Simulation summary

Ba3Si4 (Immm, orthorhombic) | GGA-PBE | formation energy per atom -0.42 eV/atom; vs measured: Ba3Si4 (P42/mnm): formation enthalpy -354.9 kJ/mol, or -0.5255 eV/atom (powder, Knudsen effusion vapour pressures)
BaLi2O2 (I4/mcm, tetragonal) | r²SCAN | formation energy per atom -2.21 eV/atom
PtV9 (P4/mmm, tetragonal) | GGA-PBE | formation energy per atom -0.13 eV/atom
Ag4H2Pd9Sr4 (R-3m, rhombohedral) | r²SCAN | formation energy per atom -0.44 eV/atom
CuLi3O2 (Ibam, orthorhombic) | rev-vdW-DF2 | formation energy per atom -1.62 eV/atom
BaF4La2O2 (I4/mmm, tetragonal) | r2SCAN+rVV10 | formation energy per atom -4.19 eV/atom
Pd7Y6 (R-3, rhombohedral) | r²SCAN | formation energy per atom -0.90 eV/atom
B2 PtAl (Pm-3m) | GGA-PBE | formation energy per atom -0.92 eV/atom; vs measured: PtAl (P213): formation enthalpy -199.9 kJ/mol (quoted from the de Boer and Pretorius compilations)
C15 HfW2 (Fd-3m, cubic) | r²SCAN | formation energy per atom -0.17 eV/atom
Ce3ThN4 (Pm-3m) | r²SCAN | formation energy per atom -1.72 eV/atom
B2GaIn3Ir4 (C2, monoclinic) | r²SCAN | formation energy per atom -0.28 eV/atom
Sr2PbHf2O7 (I4/mmm) | r²SCAN | formation energy per atom -3.16 eV/atom
SeSi51 (R3, rhombohedral) | r²SCAN | formation energy per atom 0.03 eV/atom
B2BePt2 (I4/mmm, tetragonal) | GGA-PBE | formation energy per atom -0.18 eV/atom
AlLa2O6Sc (R-3, rhombohedral) | r²SCAN | formation energy per atom -3.71 eV/atom
RhS3Tm (R-3, rhombohedral) | r²SCAN | formation energy per atom -1.37 eV/atom
CsCu4KSi2 (P63/mmc, hexagonal) | r2SCAN+rVV10 | formation energy per atom -0.05 eV/atom
BaO6PbSi2 (P21, monoclinic) | r2SCAN+rVV10 | formation energy per atom -2.83 eV/atom
Bi2PbS4 (R-3m, rhombohedral) | r2SCAN+rVV10 | formation energy per atom -0.49 eV/atom
AlCsO4Si (F-43m, cubic) | r²SCAN | formation energy per atom -3.00 eV/atom
CuAlS2 (Pmc21) | HSE06+D3 | formation energy per atom -0.95 eV/atom
HMoO5Rb3 (C2, monoclinic) | r²SCAN | formation energy per atom -2.00 eV/atom
monoclinic samarium oxide | r²SCAN | formation energy per atom -3.71 eV/atom; vs measured: formation enthalpy -1815 kJ/mol (B-type)
FrHf2N3 (P-3m1, trigonal) | r2SCAN+rVV10 | formation energy per atom -1.46 eV/atom
Cd4Cl5P (C2/m, monoclinic) | r2SCAN+rVV10 | formation energy per atom -1.06 eV/atom
GeO27Sr9Ti8 (R-3, rhombohedral) | r²SCAN | formation energy per atom -3.35 eV/atom
Cl2Mo2O5 (P-1, triclinic) | r2SCAN+U+rVV10 | formation energy per atom -1.59 eV/atom
marcasite-type iron diselenide (Pnnm, orthorhombic) | r2SCAN+rVV10 | formation energy per atom -0.34 eV/atom; vs measured: formation enthalpy -0.37553 eV/atom (298 K)
Al2AsSb (Pmc21, orthorhombic) | HSE06+D3 | formation energy per atom -0.33 eV/atom
NbNi3 (Pmmn, orthorhombic) | r²SCAN | formation energy per atom -0.28 eV/atom; vs measured: formation enthalpy -130 kJ/mol (give or take 0.049, by calorimetry)
CsIr2AsP (I4mm) | GGA-PBE | formation energy per atom -0.57 eV/atom
InAsO4 (P3121) | GGA-PBEsol | formation energy per atom -1.36 eV/atom; vs measured: InAsO4 (phase not stated): formation enthalpy -233.8 kcal/mol (298 K)